DFT results

CsZnSiTe3 in C2/m by GGA-PBEsol → calculated least direct gap 0.73 eV
monoclinic AsGe by HSE → calculated least direct gap 0.73 eV; vs expt.: band gap = 0.8 eV (monoclinic layered, single crystal, 77 K, scanning tunnelling spectroscopy)
NaSmTiO4 in P4/nmm by HSE (remark: 4f levels left out) → calculated least direct gap 4.27 eV
3R-MoS2 in R3m, rhombohedral by HSE06+D3 → calculated least direct gap 2.35 eV, density 5.34 g/cm³, energy above competing phases -263 meV/atom; vs expt.: density = 5.0098 g/cm³ (3R, single crystal)
Be2CuGaS4 in I-4, tetragonal by HSE → calculated least direct gap 3.38 eV
AlLiSb4Sn2 in I-4, tetragonal by HSE → calculated least direct gap 0.93 eV
Cl6MgZn2 in I212121, orthorhombic by HSE → calculated least direct gap 5.77 eV
Be2BrF3 in C2, monoclinic by HSE → calculated least direct gap 7.07 eV
F2InNa3O2 in R-3m, rhombohedral by r²SCAN → calculated least direct gap 3.26 eV
tetragonal KN3 in I4/mcm by HSE → calculated least direct gap 5.53 eV
BiInSe3 in R3m, rhombohedral by HSE → calculated least direct gap 1.42 eV
NaSnCl3 in R3c by r²SCAN → calculated least direct gap 4.02 eV
CuTe2Y in P2/m, monoclinic by HSE06+D3 → calculated least direct gap 1.08 eV, density 6.43 g/cm³, energy above competing phases 25 meV/atom
LaO2Tl in R-3m, rhombohedral by HSE → calculated least direct gap 2.76 eV, density 8.04 g/cm³, energy above competing phases 129 meV/atom
Cs3AuPb4 in Pmmn by HSE → calculated least direct gap 1.18 eV
AgInTe2 in P-4m2, tetragonal by HSE → calculated least direct gap 0.68 eV, density 5.81 g/cm³, energy above competing phases 11 meV/atom; vs expt.: AgInTe2 (I-42d): smallest direct gap = 1.12 eV (300 K, absorption); AgInTe2 (chalcopyrite, I-42d): density = 6.12 g/cm³ (X-ray)